* Dy₃CuSiS₇ (P6₃): HSE06 (remark: 4f levels left out) calculated band gap 2.7 eV
* TlIn2NpBr6 (R3): r2SCAN+rVV10 electron density of states mass 13 m_e, effective density of conduction states at 300 K 1.2e+21 per cm³, distance to the next conduction band of its spin 0.06 eV, distance to the conduction bottom of the other spin 0.33 eV, hole mass 39 m_e, hole density of states mass 10 m_e
* Ti₄CrPd₃ (P4/mmm): r²SCAN site moments (Cr) 1.78 μB
* Li₂TeO₄ (lithium tellurate) (P4₁22): r²SCAN shear modulus 46.0 GPa, Young's modulus 115 GPa, Poisson ratio 0.25, density 4.51 g/cm³, hydrostatic bulk modulus 75.0 GPa, universal anisotropy index 0.40; vs experimental value: density 4.48 g/cm³ (tetragonal, distorted inverse spinel, measured density)
* Ag3In (Pmmn): r²SCAN field gradient Vzz (In) -0.44 ×10²¹ V/m², field gradient's asymmetry (In) 0.77, quadrupole coupling size (In) 8.22 MHz, highest NQR line (In) 1.30 MHz
* Co(IO₃)₂ (cobaltous iodate) (P2₁): HSE06 calculated band gap 3.7 eV; vs experimental value: band gap 3.7 eV (powder, optical absorption edge)
* Al2(SeO3)3·6H2O (P-62c): r2SCAN+rVV10 mean Bader charge (Al) 2.61 e, mean Bader charge (H) 0.66 e, mean Bader charge (Se) 2.11 e, mean Bader charge (O) -1.30 e
* Hf4TiPd (P4/mmm): r²SCAN mean Bader charge (Hf) 0.38 e, mean Bader charge (Ti) 0.17 e, mean Bader charge (Pd) -1.50 e